crystal	space group	case	method	remark	theoretical band gap [eV]	experiment
Cd2ZnTe3	Imm2	-	DFT-PBEsol	-	0.8	-
TaNbO5	Pm	4.5 GPa	DFT-r2SCAN	-	2.4	-
ZrSi4C3Ge2	R3m	-	DFT-PBE	-	0.0	-
Sr2PbZrO6	Fm-3m	5 GPa	DFT (LDA)	-	3.0	-
GaAl3O6	R3	-	DFT-PBE	-	4.5	GaAl3O6 (alloy, R-3c): band gap = 7.88 eV (film, XPS energy-loss onset)
Sb2Te3	-	isolated sheet	DFT-HSE06	-	1.0	-
SiGe5P8	Pm	-	HSEsol	-	0.3	-
Pb2HfSnO6	Pmm2	uniaxially strained by +1.6% along [100], zero transverse strain	GLLB-SC	-	4.2	-
NaScO2	I4_1/amd	-	DFT-PBE	-	3.5	-
CdMnSeTe	R3m	-1% uniaxial strain along [0001]	SCAN	not the ground state	0.8	-
alpha-quartz SiO2	-	ε_biax = -3% in the (0001) plane	DFT-HSE06	-	7.8	unstrained SiO2 (quartz, P3121): band gap = 9.3 eV (single crystal, 298 K, indirect)
alpha-PbO	P4/nmm	-	HSEsol	-	1.9	band gap = 1.94 eV (an indirect gap, at 300 K, by optical absorption, on a single crystal)
Sr2ZrNbO6	P4/mmm	P4/mmm symmetry prior to optimization	DFT (LDA)	-	0.0	-
Hf4WC5	R-3m	uniaxial strain ε = +1.6% along [0001]	LDA (VWN)	-	0.0	-
Sn2GeSeTe2	P3m1	ε_biax = +0.5% in the (0001) plane	DFT-PBEsol	-	0.2	-
CsSnClIBr	P4/mmm	uniaxial strain ε = +1.2% along [100]	DFT-PBE	-	0.4	-
α-Si3N4	-	-	HSE06@PBE	-	6.1	optical gap = 5.6 eV (powder, diffuse reflectance edge)
Th2P2SeS	P21/m	at 3 GPa	DFT (LDA)	-	0.0	-
CdSnGe2O4	Cm	-	HSE06@PBE	-	1.8	-
SiSSe	I2_12_12_1	-	DFT-PBEsol	-	2.4	-
PbGa9	C2	in the PbSi9 lattice	DFT-r2SCAN	-	0.0	-
VSn2	Fddd	uniaxial strain ε = +1.6% along [010]	WC	-	0.0	-
Ni3Sb	R-3m	in the Ni3Ru lattice	DFT-PBE	-	0.0	-
wurtzite AlP	-	uniaxial strain ε = +2% along [11-20]	DFT-PBEsol	-	1.5	unstrained AlP (zincblende, F-43m): band gap = 2.45 eV (298 K, indirect)